First-principles data

| Compound | Symmetry | System | measured | Functional | Remark | Result |
|---|---|---|---|---|---|---|
| Re3O4 | R-3m | - | - | PBEsol | - | density of states within about 0.4 eV of the Fermi energy 0.456 states/eV per atom |
| YLuSi2O7 | C2 | - | - | PBEsol | - | lowest zone-center optical phonon frequency (negative if imaginary) 100.3 1/cm; average ε∞ 3.302; mean long-wavelength refractive index 1.817 |
| Al2AsSb | F-43m | - | - | MACE-MPA-0 (machine-learned potential) | - | E_form -0.3 eV atom⁻¹ |
| GaZn5Eu | P6_3/mmc | - | - | PBE+U | - | largest local magnetic moment (spin contribution) 6.740 Bohr magnetons |
| rutile RuO2 | - | - | - | PET-OMat-S (machine-learned potential) | - | arithmetic mean of the Voigt and Reuss shear moduli 108.1 GPa; Hill-averaged Young's modulus 284.6 GPa; c11 304.6 GPa; c12 226.6 GPa; c13 189.4 GPa; c33 552.5 GPa |
| HfNb2MoN4 | P2/m | +1% biaxial strain in the (001) plane | - | PBEsol | - | longest Nb–neighbour distance in the first coordination sphere 2.233 Å; strain perpendicular to the (001) plane -0.452 % |
| ScSbSe2Te | - | two-dimensional crystal | - | HSE06 | - | computed direct band gap 1.763 eV |
| Cd2SrSb2 | P-3m1 | - | a = 4.709, c = 7.822 Å (diffraction) | PBE | - | density ρ 5.884 g/cm³; avg. NN distance rNN 3.015 Å; a 4.793 Å; unit-cell parameter c 7.886 Å; mean distance d_avg of the 4 nearest atoms from the Cd site 2.945 Å |
| Zr2TiHfO8 | P-42m | uniaxial [001] strain of +1.5% | - | PBEsol | - | average volume per atom 11 Å³ per atom |
| Ti3HfC2N2 | Pmm2 | - | - | PBEsol | - | E_form -1.5 eV atom⁻¹ |
| marcasite FeS2 | Pnnm | +2% (001) biaxial strain | - | PET-OMAD-S (machine-learned potential) | - | lowest zone-center optical phonon frequency (negative if imaginary) 200.0 1/cm |
| V2TiHfSi4 | Pm | - | - | PBE | - | density of states within about 0.2 eV of the Fermi energy 0.632 states/eV per atom |
| Pb5Se3Te2 | C2/m | -2.4% (0001) biaxial strain | - | r2SCAN | - | average volume per atom 31 Å³ per atom |
| Sn2Cu3Ni3 | Pmm2 | - | - | PET-OMat-S (machine-learned potential) | - | E_form -0.1 eV atom⁻¹ |
| Pt4GeSi3 | Pm | - | - | PBEsol | - | computed E_gap 0.0 eV |
| W7Re | C2/m | - | - | optB88-vdW | - | average volume per atom 16 Å³ per atom |
| zinc-blende AlP | F-43m | +1.5% (001) biaxial strain | - | GFN1-xTB (tight binding) | - | average volume per atom 22 Å³ per atom |
| rock-salt KCl | Fm-3m | - | volume 31.08 Å³/atom (298 K, diffraction) | PBEsol | - | average volume per atom 30 Å³ per atom |
| AuAgS | Cmcm | - | - | MS2 | doubtful: it relaxed to a cell whose proportions differ from the given one's by over 8% | CBM effective mass 0.16 m₀ |
| Ga3PAsSb | Cm | - | - | PBE+D3(BJ) | - | CBM effective mass 0.05 m₀ |
| TiSi | Cmmm | -0.8% (010) biaxial strain | - | r2SCAN | - | density of states within about 0.2 eV of the Fermi energy 0.526 states/eV per atom; total energy per atom referenced to zero strain 1.580 meV atom⁻¹; mean in-plane normal stress in the tension-positive convention -1.819 GPa |
| cubic perovskite CaCsF3 | - | - | - | r2SCAN | - | computed E_gap 8.1 eV |
| CoNi4Si10 | Immm | -1% biaxial strain in the (100) plane | - | r2SCAN | - | average volume per atom 13 Å³ per atom |
| Nb3W4Ta | Cmmm | [001], [010] shear strain component = +2.25% | - | AM05 | - | computed E_gap 0.0 eV |